We ran HSE06 on substitutional palladium (Pd_{Ag}) in 2H-silver (1 out of 36) and found that its density of states within about 0.4 eV of the Fermi level is 0.255 states/eV per atom.
When a neutral hydrogen interstitial defect (H_{i}) in ordered Si0.5Sn0.5 (Fmmm) (calculated in a cell of 32 atoms) is calculated with HSE06, the density of states within about 0.4 eV of the Fermi level is 0.156 states/eV per atom.
When Zr7C2N5 (C2/m) is calculated with r2SCAN+SOC, the density of states within about 0.4 eV of the Fermi level is 0.267 states/eV per atom.
We ran HSE06 on a neutral antimony vacancy (V_{Sb}) in BaNi2SnSb (P4/nmm) (calculated in a cell of 30 atoms) and found that its density of states within about 0.4 eV of the Fermi level is 0.406 states/eV per atom.
We ran r2SCAN+rVV10 on nickel on the rhodium site (Ni_{Rh}) in Mg6Rh2Pt (P-3m1) (1 out of 8) and found that its density of states within about 0.4 eV of the Fermi level is 0.326 states/eV per atom.
We ran r2SCAN on antimony on the platinum site (Sb_{Pt}) in PtAg3 (Pm-3m) (1 out of 8) and found that its density of states within about 0.4 eV of the Fermi level is 0.252 states/eV per atom.
When aluminum on the hafnium site (Al_{Hf}) in B1 hafnium nitride (1 out of 16) is calculated with r2SCAN, the density of states within about 0.4 eV of the Fermi level is 0.274 states/eV per atom.
We ran vdW-DF2 on a neutral lanthanum vacancy (V_{La}) (14-fold site) in La5In2As (I4/mcm) (calculated in a cell of 32 atoms) and found that its density of states within about 0.4 eV of the Fermi level is 0.989 states/eV per atom.
When Ti2NiAl (I4/mmm) is calculated with HSE06, the density of states within about 0.4 eV of the Fermi level is 0.664 states/eV per atom.
When antimony on the bismuth site (Sb_{Bi}) in Pt5GaBi (P4/mmm) (1 out of 4) is calculated with PBEsol, the density of states within about 0.4 eV of the Fermi level is 0.381 states/eV per atom.
We ran PBEsol on silicon on the carbon site (Si_{C}) in TiNbGaC (P-6m2) (12.5% Si doping) and found that its density of states within about 0.4 eV of the Fermi level is 0.367 states/eV per atom.
When a neutral tin vacancy (V_{Sn}) in Zr2Ni2Sn (P4_2/mnm) (calculated in a cell of 40 atoms) is calculated with vdW-DF3-opt1, the density of states within about 0.4 eV of the Fermi level is 0.670 states/eV per atom.
When PdNi5Te8 (F-43m) is calculated with HSE06, the density of states within about 0.4 eV of the Fermi level is 0.433 states/eV per atom.
We ran HSE06 on Cr4AgZnS8 (I-4m2) and found that its density of states within about 0.4 eV of the Fermi level is 0.245 states/eV per atom, its spin polarisation near the Fermi level is 58.45 % and its largest spin moment on one atom is 2.906 μB.
When zirconium monophosphide (ZrP) (R3m) is calculated with HSE12s, the density of states within about 0.4 eV of the Fermi level is 0.216 states/eV per atom.
We ran r2SCAN on the neutral copper self-interstitial (Cu_{i}) in PdAu3Cu2In3 (P-62m) (calculated in a cell of 27 atoms) and found that its density of states within about 0.4 eV of the Fermi level is 0.307 states/eV per atom.
When phosphorus on the boron site (P_{B}) in dicobalt boride (Co2B) (I4/mcm) (25% P doping) is calculated with r2SCAN+rVV10, the density of states within about 0.4 eV of the Fermi level is 0.756 states/eV per atom, the spin polarisation near the Fermi level is -65.06 %, the net spin moment of the cell is 9.733 μB and the largest spin moment on one atom is 1.323 μB.
We ran HSE06 on tetragonal MnV2O4 (I4_1/amd) (remark: not the ground state) and found that its density of states within about 0.4 eV of the Fermi level is 0.006 states/eV per atom and its largest spin moment on one atom is 4.237 μB. Measurements on MnV2O4 (Fd-3m) find an ordered moment of 4.2 μB (for Mn, roughly, at 5 K, by neutron diffraction, on a powder).
When copper on the gold site (Cu_{Au}) in Pd2AuSe3 (P-3m1) (1 out of 6) is calculated with r2SCAN+SOC, the density of states within about 0.4 eV of the Fermi level is 0.346 states/eV per atom.
We ran rev-vdW-DF2 on Nb4AlC3 (P6_3/mmc) and found that its density of states within about 0.4 eV of the Fermi level is 0.308 states/eV per atom.
We ran r2SCAN on silver on the gold site (Ag_{Au}) (site 3 of 4) in Au4Ga3Sb3 (P3m1) (1 out of 12) and found that its density of states within about 0.4 eV of the Fermi level is 0.346 states/eV per atom.
When a neutral tin vacancy (V_{Sn}) in Sr3PtIn3Sn2 (P31m) (calculated in a cell of 27 atoms) is calculated with r2SCAN, the density of states within about 0.4 eV of the Fermi level is 0.406 states/eV per atom.
We ran PBEsol on a neutral ruthenium antisite on the aluminum site (Ru_{Al}) in RuCuAl4 (P4/mmm) (calculated in a cell of 24 atoms) and found that its density of states within about 0.4 eV of the Fermi level is 0.509 states/eV per atom.
We ran HISS on selenium on the sulfur site (Se_{S}) in V2CS2 (R-3m) (1 out of 14) and found that its density of states within about 0.4 eV of the Fermi level is 0.255 states/eV per atom.